compound & symmetry & system & theory & remark & result & expt. \\
\hline
VSnSe$_{4}$ & P2/m & freestanding sheet, 1-layer slab & PBE+D3(BJ) & - & density of states N(E) averaged over approximately E$_{F}$ ± 0.2 eV 0.515 states/eV per atom; electron spin polarization in an energy window around E$_{F}$ 66.51 %; maximum local spin moment 1.097 Bohr magnetons & - \\
Cd$_{6}$S$_{4}$TeSe & Cm & - & PBEsol & - & enthalpy of formation -0.45 eV/atom & - \\
Ga3AlN4 & Cm & (010) surface, 7.9 Å film & PBEsol & - & computed band gap E$_{g}$ 1.94 eV & Al0.25Ga0.75N (alloy): optical gap 4.2 eV (film, nanostructure, 10 K, approximate absorption edge, waveguide layer in GaN quantum dot heterostructure, photoluminescence excitation) \\
In$_{2}$NAs & P3m1 & - & WC & - & density of states N(E) averaged over approximately E$_{F}$ ± 0.4 eV 0.152 states/eV per atom & - \\
Na$_{2}$LiTlTe$_{3}$ & P4/mmm & - & PBEsol & - & computed band gap E$_{g}$ 0.00 eV & - \\
stishovite (SiO$_{2}$) & - & (1 0 0) surface, slab thickness = 10.6 Å & PBE+D3 & - & ionization potential 8.57 eV & SiO2 (amorphous): ionisation energy 9.4 eV \\
Ga$_{2}$AlPAs$_{2}$ & I$\bar{4}$m2 & - & PBEsol & - & enthalpy of formation -0.37 eV/atom & - \\
W$_{3}$S$_{5}$Se & Cm & - & r2SCAN+D3(BJ) & - & V/N 18.4 Å³ per atom & - \\
ZnCd3O4 & P-43m & - & WC & - & arithmetic mean of the Voigt and Reuss shear moduli 17.68 GPa; Hill-averaged Young's modulus 50.53 GPa; CdO–ZnO mixing energy (F$\bar{4}$3m endmembers as reference) 15.30 meV atom⁻¹; VRH Poisson's ratio 0.429; longitudinal acoustic velocity (polycrystalline average) 4.697 km/s; v$_{t}$ (polycrystal) 1.654 km/s & - \\
Zn$_{3}$Al$_{2}$S$_{6}$ & R3 & gallium replacing zinc, substituted fraction x = 1/9 & PBEsol & - & lattice constant a 6.519 Å; c-axis lattice parameter 18.32 Å; average distance from the impurity site to the 4 nearest atoms 2.439 Å; change in average atomic volume 1.262 % & - \\
LaScBiAlO$_{6}$ & R3 & - & r2SCANh & - & computed band gap E$_{g}$ 3.45 eV & - \\
Sb$_{2}$S$_{3}$ & C2/m & freestanding sheet, 2 ML & SCAN & - & ionization potential 6.06 eV & - \\
CsCaBr$_{3}$ & P6$_{3}$/mmc & (10$\bar{1}$0) surface, slab thickness = 13.4 Å & PBE0@PBE & - & computed smallest direct gap 6.577 eV & - \\
RuCu$_{4}$Al$_{10}$ & R$\bar{3}$m & - & MACE-MPA-0 (machine-learned potential) & - & arithmetic mean of the Voigt and Reuss shear moduli 45.84 GPa; Hill-averaged Young's modulus 119.2 GPa; elastic tensor component C$_{11}$ 162.8 GPa; elastic tensor component C$_{12}$ 68.58 GPa; elastic tensor component C$_{13}$ 65.41 GPa; elastic tensor component C$_{33}$ 172.0 GPa & - \\
AlGa$_{2}$BP$_{4}$ & P$\bar{4}$2m & - & PBE & - & B$_{0}$ 92 GPa & - \\
NaAgTiWO6 & R3 & - & PBE & - & density ρ 6.419 g cm⁻³; average distance from each atom to its closest neighbor 1.974 Å; lattice constant a 5.478 Å; c-axis lattice parameter 13.69 Å; average bond length from Na to its 6 closest atoms 2.518 Å; average bond length from Ag to its 6 closest atoms 2.578 Å & - \\
LiO$_{4}$I & I4$_{1}$/a & freestanding sheet, 1-layer slab & MACE-MPA-0+D3(BJ) (machine-learned potential) & - & energy of cleavage 0.21 J m⁻² & - \\
half-Heusler MgCuSn & - & (1 1 0) surface, slab thickness = 4.4 Å & LDA & doubtful: it includes the strain energy of another functional's geometry & γ$_{surf}$ 1.03 J m⁻² & - \\
TiCoPtAl & Pmmm & - & PET-OMat-S (machine-learned potential) & - & enthalpy of formation -0.70 eV/atom & - \\
Ni$_{2}$GeSi & Pmm2 & - & MACE-MPA-0 (machine-learned potential) & - & V/N 12.4 Å³ per atom & - \\
HfNbN2 & C2/m & (010) surface, 4.6 Å film & PBE & - & γ$_{surf}$ 2.35 J m⁻² & - \\
VSnS$_{3}$Se & P2$_{1}$/m & freestanding sheet, 2 ML & PBE+D3(BJ) & - & average distance from each atom to its closest neighbor 2.420 Å; height difference Δz between the highest and lowest atoms 8.757 Å; mean interlayer spacing ⟨d⟩ 5.556 Å & - \\
AlN & F$\bar{4}$3m & (1 1 0) surface, slab thickness = 6.2 Å & HSE06@PBE & - & EA 2.93 eV & AlN (wurtzite, P63mc): electron affinity 1.9 eV (298 K) \\
Zn$_{6}$S$_{4}$SeTe & P3m1 & neutral missing sulfur atom (site 2 of 4), 36 atoms per supercell & HSE06@PBE & - & computed largest energy gap near the Fermi level 1.096 eV; computed energy separation between the highest filled and lowest empty states 1.096 eV & - \\
alpha-RbAlF$_{4}$ & P4/mbm & cadmium replacing aluminum, substituted fraction x = 1/4 & HSE06@PBE & - & computed largest energy gap near the Fermi level 6.872 eV; computed energy separation between the highest filled and lowest empty states 1.006 eV; total spin magnetic moment of the cell 1 Bohr magnetons; maximum local spin moment 0.165 Bohr magnetons & - \\
willemite-II Si$_{3}$N$_{4}$ & I$\bar{4}$3d & selenium replacing nitrogen, substituted fraction x = 1/16 & PBEsol+D3(BJ) & doubtful & total spin magnetic moment of the cell 0.125 Bohr magnetons; maximum local spin moment 0.006 Bohr magnetons & - \\
MoReS$_{4}$ & C2/m & freestanding sheet, 1-layer slab & LDA & - & density of states N(E) averaged over approximately E$_{F}$ ± 0.2 eV 0.519 states/eV per atom & - \\
HfZrS2Se2 & C2/m & sheet, 2 layers & MACE-MPA-0+D3(BJ) (machine-learned potential) & - & energy of cleavage 0.46 J m⁻² & - \\
BaPtSi$_{3}$ & I4mm & - & r2SCAN & - & lattice constant a 4.429 Å; c-axis lattice parameter 10.06 Å & a = 4.408, c = 10.017 Å (single crystal, single-crystal X-ray diffraction) \\
Al$_{2}$CS & R3m & - & r2SCAN & - & average electron effective mass 0.33 m_0 & - \\
VMoSTe$_{3}$ & P3m1 & bromine replacing tellurium (site 2 of 3), substituted fraction x = 1/12 & rVV10 & - & lattice constant a 3.495 Å; c-axis lattice parameter 13.61 Å; average distance from the impurity site to the 3 nearest atoms 2.584 Å; change in average atomic volume -1.117 % & - \\
C11b FeAl$_{2}$ & - & (1 0 0) surface, slab thickness = 8.9 Å & WC & doubtful: it includes the strain energy of another functional's geometry & γ$_{surf}$ 2.74 J m⁻² & - \\